DFT results

According to r2SCAN meta-GGA, Ba6IrAu [P21/m] (no spin) has a formation energy of -0.3 eV/atom.

In experiments on PtS2 (P-3m1), the band gap is 0.95 eV (layer-type structure). At the HSE06 hybrid DFT level, 1T-PtS2 [P-3m1] shows a computed least direct gap of 2.01 eV and a computed band gap with spin-orbit coupling of 1.86 eV.

According to r2SCAN meta-GGA, the (001) surface plane of NTiY<sub>2</sub> [#71] has a surface energy of 0.9 J/m2.

According to r2SCAN+rVV10, I<sub>6</sub>RbTa [#148] has a density of 5.32 g/cm³, an energy above competing phases of 16 meV/atom and a cohesive energy of 3.06 eV/atom.

According to DD-r2SCANH with spin-orbit coupling, BaAlBO4 [C2] has a computed band gap of 8.0 eV.

At the DFT (PBEsol) level, the (310) surface plane of Ge<sub>2</sub>Hf<sub>3</sub> [#127] shows a work function of 4.0 eV.

Experiment gives Li2S4SnZn (Pc) a band gap of 2.87 eV (powder, diffuse reflectance). Experiment gives Li2S4SnZn (phase not stated) a density of 3.173 g/cm³ (calculated from X-ray cell). At the HSE06 hybrid DFT level, wurtz-kesterite Li<sub>2</sub>S<sub>4</sub>SnZn shows a computed least direct gap of 3.42 eV, a computed band gap with spin-orbit coupling of 3.40 eV, a density of 3.15 g/cm³ and an energy above competing phases of -19 meV/atom.

According to r2SCAN meta-GGA, Ni<sub>2</sub>PdSc<sub>6</sub> [#164] has a density of 4.82 g/cm³, an energy above competing phases of 6 meV/atom, a cohesive energy of 4.62 eV/atom and a states at Fermi level of 0.81 per eV per atom.